cubic MnAl (space group Pm3̄m) was studied in r2SCAN, where its N(E) within ~0.2 eV of EF equals 0.515 states/eV per atom, its ⟨vF⟩ equals 5.565 10⁵ m/s, its spin polarisation near the Fermi level equals -39.41 % and its maximum local spin moment equals 3.275 μ_B. Experiment gives MnAl (τ, P4/mmm) an ordered moment of 1.94 μB (for Mn).
Within HSE06, orthorhombic Sr₃GeO (space group Pnma) (-0.75% biaxial strain in the (001) plane) is found to have a computed VBM–CBM gap of 0.84 eV.
tetragonal AuAl₈ (space group I4/mmm) was studied in EAM (force field), where its cell volume per atom equals 16.7 A^3/atom.
Within r2SCAN+rVV10, PdSnS2Te (space group C2/m) is found to have an average distance from the Sn site to its 3 nearest neighbors of 2.421 Å.
cubic Sr₂RuAlSe₆ (space group Fm3̄m) was studied in PBEsol+DMFT, where its computed VBM–CBM gap equals 0.00 eV.
Within HISS, NbW4 (space group I4/m) is found to have a cell volume per atom of 16.1 A^3/atom.
orthorhombic CrFeH (space group Pmma) was studied in SevenNet-l3i5 (machine-learned potential), where its bulk elastic modulus equals 237 GPa.
Within r2SCAN, InGa3P3Sb (space group P3m1) is found to have an elastic stiffness constant C44 of 33.75 GPa, a νH of 0.259, a hardness (Vickers, empirical estimate) of 6.059 GPa, a longitudinal wave speed cL in a polycrystal of 5.109 km/s, a transverse wave speed cT in a polycrystalline solid of 2.914 km/s and a θD from the mean sound velocity of 335.9 K.
Within WC, Cs3RuO4 (space group I4/mmm) is found to have a magnetic moment of 0.12 μ_B/atom.
Fe3Co2Ni7 (space group C2) (+2% biaxial strain in the (001) plane) was studied in r2SCAN, where its cell volume per atom equals 11.2 A^3/atom.
tetragonal Ge₃SeTe₂ (space group I4/mmm) was studied in SevenNet-0 (machine-learned potential), where its Voigt–Reuss–Hill shear modulus equals 30.73 GPa, its Young's modulus E in the Hill approximation equals 78.04 GPa, its elastic stiffness constant C11 equals 105.3 GPa, its elastic stiffness constant C12 equals 64.17 GPa, its elastic stiffness constant C13 equals 4.28 GPa and its elastic stiffness constant C33 equals 152.5 GPa.
trigonal Na₂SrSe₂ (space group P3̄m1) (-2% biaxial strain in the (11-20) plane) was studied in MACE-MPA-0+D3(BJ) (machine-learned potential), where its strain energy equals 4.677 meV/atom and its average in-plane stress (tensile positive) equals -1.429 GPa.
Within DD-r2SCANH, rhombohedral CsRbBr₂F₄ (space group R3̄m) is found to have a computed VBM–CBM gap of 7.36 eV.
monoclinic ScTiCu₂Si₂ (space group P2₁/m) was studied in PBEsol, where its heat of formation equals -0.64 eV atom⁻¹.
Within PET-MAD-S 1.6 (machine-learned potential), rhombohedral BiAlO₃ (space group R3c) (-2.4% uniaxial strain along [11-20]) is found to have a cell volume per atom of 11.0 A^3/atom.
orthorhombic Ba₄Cu (space group Fdd2) was studied in MACE-MPA-0 (machine-learned potential) (remark: without LO-TO splitting), where its top zone-centre optical mode equals 114 1/cm.
tetragonal Ba₅Sb₂OTe (space group P4/mmm) (on the lattice of Ba5Sb2OSe) was studied in r2SCAN0, where its computed VBM–CBM gap equals 1.85 eV.
orthorhombic NaS (space group Cmce) (+0.75% shear strain between [100] and [010]) was studied in HSE06, where its electron effective mass m* equals 0.62 m₀.
Within r2SCAN, orthorhombic NiRu₃Co₂ (space group Amm2) (+4.5% biaxial strain in the (100) plane) is found to have a N(E) within ~0.2 eV of EF of 1.081 states/eV per atom, a spin polarisation near the Fermi level of -7.75 %, a maximum local spin moment of 1.920 μ_B, a strain energy of 60.77 meV/atom and an average in-plane stress (tensile positive) of 15.79 GPa.
In2Ge2O7 (space group Fd-3m) was studied in PBEsol, where its cell volume per atom equals 10.6 A^3/atom. As measured, In2Ge2O7 (C2/m) has a volume of 12.73 Å³/atom (300 K, diffraction).
tetragonal CdPb₄S₅ (space group I4/mmm) was studied in HSE06, where its cell volume per atom equals 25.7 A^3/atom.
rhombohedral SbAlPAs (space group R3m) was studied in r2SCAN+rVV10, where its density ρ equals 4.331 g/cm3, its avg. NN distance rNN equals 2.372 Å, its a-axis length equals 3.520 Å, its lattice parameter c equals 27.30 Å and its average distance from the Al site to its 4 nearest neighbors equals 2.325 Å.
Within PBEsol, tetragonal Ba₂YFe₃O₈ (space group P4/mmm) (-2.25% biaxial strain in the (100) plane, other dimensions held) is found to have a magnetic moment of 0.72 μ_B/atom.
Within LDA, tetragonal Au₈In (space group I4/mmm) (on the lattice of Pd8In) (remark: doubtful) is found to have a N(E) within ~0.2 eV of EF of 0.302 states/eV per atom.
Within r2SCAN, Al6TeO12 (space group R-3) is found to have an electron effective mass m* of 0.58 m₀.
Within HSE12s, triclinic C₁₀H₂₄Cu₂N₄O₈ (space group P1̄) (at 4 GPa) (remark: not the ground state) is found to have a computed VBM–CBM gap of 4.30 eV.
Within HISS, tetragonal Ta₂CrCu (space group P4/mmm) is found to have an elastic stiffness constant C13 of 154.8 GPa, an elastic stiffness constant C33 of 298.4 GPa, an elastic stiffness constant C44 of 42.56 GPa, a νH of 0.380, a longitudinal wave speed cL in a polycrystal of 4.651 km/s and a transverse wave speed cT in a polycrystalline solid of 2.043 km/s.
Within PBEsol+SOC, U4Te3O4 (space group I4/mmm) (+4.5% uniaxial strain along [001]) (remark: doubtful) is found to have a N(E) within ~0.4 eV of EF of 1.764 states/eV per atom.
orthorhombic RhCu₂ (space group Cmcm) was studied in PBEsol (remark: without LO-TO splitting), where its top zone-centre optical mode equals 255 1/cm.
Within HISS, trigonal TiNbC (space group P3̄m1) (P-3m1 order with 25% unlike pairs) is found to have a computed VBM–CBM gap of 0.00 eV.
Nb2V2Si3 (space group C2/m) was studied in HSE06, where its N(E) within ~0.2 eV of EF equals 0.465 states/eV per atom, its Voigt–Reuss–Hill shear modulus equals 78.00 GPa, its Young's modulus E in the Hill approximation equals 206.3 GPa, its νH equals 0.323, its longitudinal wave speed cL in a polycrystal equals 6.964 km/s and its transverse wave speed cT in a polycrystalline solid equals 3.564 km/s.
Within LDA, tetragonal BaTiO3 (space group P4mm) is found to have a cell volume per atom of 12.3 A^3/atom. In experiments on it, the volume is 12.81 Å³/atom (298 K, diffraction).